Computed values

Formula & Symmetry & Case & experimental value & Method & Remark & Result \\
\hline
Mo3ReS8 & P-6m2 & - & - & r2SCAN & - & density of states within about 0.4 eV of the Fermi level 0.209 states/eV per atom; spin polarisation near the Fermi level 41.95 %; largest spin moment on one atom 0.531 μB \\
wurtzite CdS & P63mc & - & bulk modulus 62 GPa & PET-OMat-S (machine-learned potential) & - & bulk modulus 53 GPa \\
niobium tantalum carbide NbTa2C3 & P-62m & pressure: 10 GPa & - & r2SCAN & - & lattice constant a 5.224 Å; lattice constant c 2.843 Å; density 12.13 g/cm³; mean distance to the nearest neighbour 2.246 Å; mean distance from the Ta site to its 6 nearest neighbours 2.244 Å \\
platinum palladium silicide PtPdSi & P63/mmc & - & - & r2SCAN & - & calculated band gap 0.00 eV \\
RhCo & R-3m & +1.5% biaxial strain in the (0001) plane & - & CHGNet 0.3.0 (machine-learned potential) & - & volume 12.9 Å³ per atom \\
CuAg2TeS3I & Cm & - & - & PBE & - & volume 25.4 Å³ per atom \\
barium tantalum titanium oxide Ba3TaTi2O9 & P4/mmm & uniaxially strained by +1% along [110] & - & PBE & - & calculated band gap 0.00 eV \\
H2MnO2 & - & nanosheet, biaxially strained in plane by -1% & - & PBEsol & without LO-TO splitting & top optical phonon 3726 cm⁻¹ \\
potassium manganese phosphide KMnP & P4/nmm & pressure: 4 GPa & - & PBE & not the ground state & change in volume -25.18 % \\
indium copper oxide InCuO & Aem2 & - & - & PBE & - & lattice constant a 10.57 Å; lattice constant b 6.491 Å; lattice constant c 6.227 Å; density 6.043 g/cm³; mean distance to the nearest neighbour 2.019 Å; shortest distance from In to its first shell of neighbours 2.153 Å \\
AuCuSn2 intermetallic & P-3m1 & (10-10) plane strained biaxially by -0.8% & - & PBEsol & - & calculated band gap 0.00 eV \\
tungsten oxide WO2 & P63/mmc & - & - & GW (G0W0@PBE) & - & calculated band gap 1.73 eV \\
hafnium tin oxide HfSnO2 & P321 & - & - & CHGNet 0.3.0 (machine-learned potential) & doubtful: it relaxed to a cell whose proportions differ from the given one's by over 8% & volume 20.9 Å³ per atom \\
GeSiO4 & Cmmm & uniaxially strained by -1.5% along [100] & - & PBEsol & - & longest distance from Si to its first shell of neighbours 1.806 Å; mean transverse strain 0.208 % \\
thallium zinc vanadium oxide TlZnVO4 & P21 & - & - & r2SCAN & - & largest spin moment on one atom 0.000 μB \\
lead mercury zinc telluride Pb6HgZnTe8 & P2/m & - & - & r2SCAN & - & calculated band gap 0.62 eV \\
copper chromium titanium selenide CuCrTiSe4 & Ima2 & - & - & PBE & - & net moment 0.42 μB per atom \\
CuPt-ordered InGaP2 & R3m & (0001) plane strained biaxially by +2% & - & PBE & - & strain normal to the (0001) plane -0.941 % \\
MnCoPdNi & Pmmm & -2% biaxial strain in the (100) plane & - & r2SCAN & - & calculated band gap 0.00 eV \\
NbAs & I41md & on the lattice of NbP & - & PBEsol & - & lowest optical phonon at the zone centre (negative if imaginary) 166.6 cm⁻¹ \\
cobalt platinum silicide Co2PtSi6 & P-3m1 & - & - & PBEsol & - & calculated band gap 0.00 eV \\
Ca2ZrSnO6 & I4/m & - & - & PBE & - & mean electron mass 0.54 electron masses \\
Ti3VO6 & R3 & - & - & LDA & doubtful & density of states within about 0.2 eV of the Fermi level 0.338 states/eV per atom; spin polarisation near the Fermi level -6.70 % \\
L10 MnGa & P4/mmm & no spin & - & PBEsol & - & lattice constant a 2.886 Å; lattice constant c 2.877 Å; density 8.636 g/cm³; mean distance to the nearest neighbour 2.497 Å \\
lead strontium titanium oxide PbSrTi2O6 & Amm2 & using the BaSrTi2O6 cell parameters & - & mBJ & - & mean electron mass 0.99 electron masses \\
YInGa2Al2P6 & Cm & (010) plane strained biaxially by -0.8% & - & MACE-MPA-0 (machine-learned potential) & - & volume 22.9 Å³ per atom \\
cubic SrTiO3 & Pm-3m & +1.6% uniaxial strain along [111], other dimensions held & unstrained SrTiO3 (cubic perovskite, Pm-3m): smallest direct gap 3.77 eV (single crystal, 300 K, spectroscopic ellipsometry) & GW (G0W0@PBE) & - & calculated smallest direct gap 3.551 eV \\
lithium copper niobium oxide Li3Cu4NbO8 & C2/m & uniaxially strained by -2.4% along [001] & - & PBEsol & - & lattice constant a 10.87 Å; lattice constant b 5.681 Å; lattice constant c 5.690 Å; density 5.431 g/cm³; mean distance to the nearest neighbour 1.978 Å; shortest distance from O to its first shell of neighbours 1.941 Å \\
SnGeTe2 & R-3m & (0001) plane strained biaxially by +1.2% & - & PBE+SOC & - & calculated band gap 0.00 eV \\
silver gallium manganese oxide AgGaMnO4 & Cmcm & - & - & PBE+U & - & volume 12.2 Å³ per atom \\
In2TeSe & - & sheet, +1.5% biaxial strain in its plane & - & r2SCAN+SOC & without LO-TO splitting & top optical phonon 206 cm⁻¹ \\
zirconium tungsten molybdenum nitride ZrWMo2N4 & P-3m1 & (11-20) plane strained biaxially by -0.5% & - & SevenNet-l3i5 (machine-learned potential) & - & volume 10.8 Å³ per atom \\